crystal; space group; theory; cell volume per atom [Å3/atom]; expt.
HgPbSSe; #10; MACE-MPA-0 (machine-learned potential); 36.0; -
In2BiSb; #115; r2SCAN; 36.9; -
ordered Sn0.5Si0.5; #4; HSE06; 24.1; -
NiAu5Cu6; #65; MACE-MPA-0 (machine-learned potential); 14.5; -
In2CuAu3Sn3; P3m1; r2SCAN; 22.9; -
Cs3TlCd2Ti2O8; #81; PBEsol; 19.3; -
Mn2Ga2Sn; #164; MACE-MPA-0 (machine-learned potential); 17.3; -
SrRh2Al2; #129; PET-OMat-S (machine-learned potential); 19.4; -
LaNiGa; #194; r2SCAN; 21.3; LaNiGa (P21/c): volume = 20.64 Å³/atom (diffraction)
rock-salt CaO; Fm-3m; LDA; 13.0; volume = 13.92 Å³/atom (298 K, diffraction)
LaScNi2Si2; #164; PBEsol; 17.1; -
BaPd2Sn2; P4/nmm; PET-MAD-S 1.6 (machine-learned potential); 24.6; -
ordered GaSb0.25P0.75; #186; BEEF-vdW; 23.1; -
diarsenic tritelluride; #12; PET-MAD-S 1.6+D3(BJ) (machine-learned potential); 28.3; -
ScAgTe2; #164; PBEsol; 25.1; -
Sr2SnTe3; C2/c; PET-MAD-S 1.6 (machine-learned potential); 35.9; -